First-principles data

PBE gives a 2D form of SnPbO2 (+0.8% biaxial strain in its plane) (remark: doubtful) a hole conductivity effective mass (directional harmonic mean) of 3.729 m_0. PBE gives Mn4Hf9As (#194) a lattice constant a of 8.469 angstrom and a c-axis length of 8.356 angstrom. PBE+D3(BJ) gives Sn2TiS3Se3 (#156) a volume per atom of 22.6 Å^3/atom. Experiment gives In0.5Ga0.5N (alloy, wurtzite, P63mc) a band gap of 1.75 eV (film, 295 K, optical absorption). PBEsol predicts that GaInN2 (#156) (P3m1 order with 25% unlike pairs) has a calculated bandgap of 0.21 eV. PBE+D3(BJ) predicts that Mo2S3Se (#6) has an E_form of -0.93 eV atom⁻¹. PET-OMat-S (machine-learned potential) gives CoIrSi4 (#166) a min. optical phonon freq. at Γ (imag. as negative) of 102.5 cm-1. MACE-MPA-0 (machine-learned potential) gives CoMnSb2As2 (#6) a volume per atom of 18.6 Å^3/atom. PBEsol gives Cu2CdZrSe4 (I-42m) (remark: doubtful) a CBM effective mass of 0.74 m_0. PBEsol predicts that Si4GeC3 (#215) (remark: doubtful) has a density of states within about 0.2 eV of the Fermi energy of 0.124 states/eV per atom. PBE gives Mn2CaSb2 (#164) (at 2 GPa) a ΔV/V_0 of -4.175 %. PBE predicts that MgCoC (P6222) has a maximum local spin moment of 0.000 μB. Experimentally, unstrained SiC (phase not stated) has an electron mass of 0.6 m_e. GFN1-xTB (tight binding) gives 21R-SiC (R3m) (+2% biaxial strain in the (0001) plane, other dimensions held) a CBM effective mass of 0.60 m_0.